MoCr3 (Fm-3m) was studied in DFT (PBEsol), where its DOS near EF (about ±0.4 eV) equals 0.751 states/eV per atom, its Voigt–Reuss–Hill shear modulus equals 123.3 GPa, its Hill-averaged Young's modulus equals 322.1 GPa, its maximum zone-centre phonon frequency ω_max of the modelled cell equals 276.8 cm^-1, its alloy formation energy referenced to the Im-3m phases of chromium and molybdenum equals 64.15 meV/atom and its Poisson's ratio νH in the Hill approximation equals 0.306. Within vdW-DF-C09, MoNb2B6 (R-3m) is found to have a DOS near EF (about ±0.4 eV) of 0.406 states/eV per atom and a maximum zone-centre phonon frequency ω_max of the modelled cell of 843.4 cm^-1. Ru4AlSi3 (Im-3m) was studied in optB88-vdW, where its DOS near EF (about ±0.4 eV) equals 0.243 states/eV per atom. Within TPSS, face-centered cubic Ir is found to have a DOS near EF (about ±0.4 eV) of 0.969 states/eV per atom. L12 PtPd3 was studied in DFT (PBEsol) (remark: doubtful: the average over energy may be far from the value at the Fermi level itself, and can even change the other way), where its DOS near EF (about ±0.4 eV) equals 1.573 states/eV per atom. Within DFT (PBEsol), fcc Rh is found to have a DOS near EF (about ±0.4 eV) of 1.358 states/eV per atom, a Voigt–Reuss–Hill shear modulus of 179.8 GPa, a Hill-averaged Young's modulus of 449.0 GPa, an elastic stiffness c11 of 477.7 GPa, an elastic stiffness c12 of 207.3 GPa and an elastic stiffness c44 of 217.7 GPa. In the lab, it shows a shear modulus of 153 GPa, a Young's modulus of 379 GPa (fcc), a C11 of 413 GPa (fcc, 300 K), a C12 of 193.5 GPa (single crystal, 300 K) and a C44 of 184 GPa (fcc, 300 K). Within DFT (PBEsol), ZnLi (Pmma) is found to have a DOS near EF (about ±0.4 eV) of 0.320 states/eV per atom and a maximum zone-centre phonon frequency ω_max of the modelled cell of 440.9 cm^-1. Within DFT-LDA, CdLa (R-3m) is found to have a DOS near EF (about ±0.4 eV) of 1.063 states/eV per atom.